Q: What does PBEsol give for a Pb atom occupying a Ge lattice site in Ti2PdGe2 (P4/mbm) (12.5% Pb-doped)?
A: The density of electronic states g(E) within roughly 0.4 eV on either side of the Fermi level is 0.732 states/eV per atom.

Task: estimate the PBEsol result for the (110) surface plane of Ga-III (I4/mmm) (d_slab = 14.0 Å).
Answer: surface energy γ 0.69 J m⁻²
In the lab, Ga (Cmce) shows a mean surface energy of 0.767 J/m² (283 to 293 K).

Q: What does optB86b-vdW give for the (010) surface plane of SnLa2O5 (Pbam) (d_slab = 9.7 Å)?
A: The ionization potential is 4.66 eV.

Task: estimate the PET-OMAD-S (machine-learned potential) result for a Ga atom occupying an Al lattice site in AlRu2Nb (Fm-3m) (1 of 8 replaced).
Answer: substitutional energy 0.54 eV

Task: estimate the r2SCAN result for VCoO4 (C2/m).
Answer: V/N 10.5 Å3/atom

Task: estimate the PBEsol result for a neutral F monovacancy (site 2 of 3) in MnMoF5 (C2/c) (28 atoms per supercell).
Answer: calculated widest gap in the density of states around E_F 0.429 eV and calculated energy separation between the highest filled and lowest empty states 0.429 eV

Q: What does PBEsol give for Pd3Co5 (P3m1)?
A: The length of lattice vector a is 2.607 Å, the length of lattice vector c is 16.57 Å, the crystallographic density D_x is 10.45 g cm⁻³, the average nearest-neighbor distance ⟨d_NN⟩ is 2.481 Å and the separation of the closest pair of atoms is 2.391 Å.

Q: What does PBEsol give for the (10-10) surface plane of Al3Pd2PtZr3 (P-62m) (d_slab = 17.9 Å)?
A: The work function φ is 3.73 eV.

Q: What does r2SCAN+SOC give for the (100) surface plane of Ru2O5 (C2/m) (d_slab = 7.7 Å)?
A: The calculated energy gap is 0.00 eV.

Task: estimate the r2SCAN+SOC result for Ir2FeTi3 (P4/mmm).
Answer: density of electronic states g(E) within roughly 0.2 eV on either side of the Fermi level 0.651 states/eV per atom

Q: What does HSEsol give for a Hg atom occupying a Zn lattice site in ZnBeSi2As4 (I-4) (1 of 4 replaced)?
A: The calculated widest gap in the density of states around E_F is 1.663 eV and the calculated energy separation between the highest filled and lowest empty states is 1.663 eV.

Q: What does r2SCAN give for a neutral Se-on-S antisite (site 2 of 3) in MoTaS3Se (R3m) (24 atoms per supercell) (remark: doubtful: the cells may differ in a second way, such as a distortion that only some of them made, so their differences needn't come from the stated change)?
A: The density of electronic states g(E) within roughly 0.4 eV on either side of the Fermi level is 0.325 states/eV per atom.

Task: estimate the WC result for Au4Ni4PdAgSr2 (C2) (remark: doubtful: the average over energy may be far from the value at the Fermi level itself, and can even change the other way).
Answer: density of electronic states g(E) within roughly 0.4 eV on either side of the Fermi level 1.059 states/eV per atom

Task: estimate the r2SCAN result for a neutral Mg monovacancy in Zn2CdMgO4 (I-42m) (32 atoms per supercell).
Answer: total spin magnetic moment of the cell 2 Bohr magnetons and maximum local spin moment 0.360 Bohr magnetons

Task: estimate the PBEsol result for a neutral Rh vacancy (site 4 of 4) in Ta2MoRh9 (P4/mmm) (48-atom cell, from the pure elements).
Answer: formation enthalpy 2.92 eV

Q: What does ωB97X give for Ag2ZnSnS4 (I-42m)?
A: The calculated energy gap is 6.02 eV.

Task: estimate the TASK result for neutral N at an interstitial site in MoTa3S7Se (R3m) (36 atoms per supercell).
Answer: density of electronic states g(E) within roughly 0.4 eV on either side of the Fermi level 0.324 states/eV per atom

Task: estimate the PBEsol+D3(BJ) result for a Sn atom occupying a B lattice site in KBO2 (R-3c) (1 of 12 replaced) (remark: doubtful: it includes the strain energy of another functional's geometry).
Answer: substitutional energy 5.23 eV

Q: What does Stillinger-Weber (force field) give for Cd8SeS3Te4 (Pm)?
A: The V/N is 29.5 Å3/atom.

Q: What does HSE06 give for a B atom occupying a Si lattice site in beta-Y2Si2O7 (1 of 6 replaced)?
A: The calculated widest gap in the density of states around E_F is 3.888 eV, the calculated energy separation between the highest filled and lowest empty states is 2.295 eV, the total spin magnetic moment of the cell is 1 Bohr magnetons and the maximum local spin moment is 0.663 Bohr magnetons.

Task: estimate the r2SCAN-L result for a neutral Ti-on-Cr antisite in CrTiN (P4/nmm) (24-atom supercell, referenced to the pure elements) (remark: doubtful: it includes the strain energy of another functional's geometry).
Answer: formation enthalpy -0.03 eV

Q: What does r2SCAN give for a Si atom occupying a P lattice site in NiAs-type AlP (P6_3/mmc) (2.78% Si-doped)?
A: The density of electronic states g(E) within roughly 0.4 eV on either side of the Fermi level is 0.172 states/eV per atom.

Q: What does HSE06 give for a neutral Nb vacancy in MgNbGa2 (P4/mmm) (32-atom cell)?
A: The density of electronic states g(E) within roughly 0.4 eV on either side of the Fermi level is 0.280 states/eV per atom.

Task: estimate the HSE06 result for the (110) surface plane of Ag5ScY4 (P4/mmm) (d_slab = 7.4 Å).
Answer: density of electronic states g(E) within roughly 0.2 eV on either side of the Fermi level 0.710 states/eV per atom

Task: estimate the r2SCAN result for the (110) surface plane of PtTa (P4/nmm) (d_slab = 11.8 Å).
Answer: surface energy γ 2.14 J m⁻²

Task: estimate the HSE06 result for the (100) surface plane of ordered PbS0.75Se0.25 (P2_1/m) (d_slab = 7.9 Å).
Answer: CBM depth below vacuum 3.12 eV

Q: What does HSE06 give for the (010) surface plane of Ag2Mg5Ca (Immm) (d_slab = 8.7 Å)?
A: The work function φ is 3.25 eV.

Task: estimate the r2SCAN result for La3Te2S (P-3m1).
Answer: calculated energy gap 0.00 eV

Task: estimate the PBEsol result for a Cl atom occupying a F lattice site in InLaF6 (Fm-3m) (1 of 24 replaced).
Answer: substitutional energy 2.20 eV

Q: What does r2SCAN give for a Mn atom occupying a Cu lattice site in Cu2ThBa2S5 (C2/m) (1 of 6 replaced)?
A: The calculated widest gap in the density of states around E_F is 0.735 eV and the calculated energy separation between the highest filled and lowest empty states is 0.133 eV.
When undoped Cu2ThBa2S5 (C2/m) is measured, the band gap is 1.86 eV (single crystal, single-crystal optical measurement).

Task: estimate the N12 result for a 2D sheet of UB2O6.
Answer: ionization potential 8.01 eV

Q: What does rev-vdW-DF2 give for an As atom occupying an Al lattice site in A15 AlV3 (25% As-doped)?
A: The density of electronic states g(E) within roughly 0.4 eV on either side of the Fermi level is 1.362 states/eV per atom, the total spin magnetic moment of the cell is 0.001 Bohr magnetons and the maximum local spin moment is 0.000 Bohr magnetons.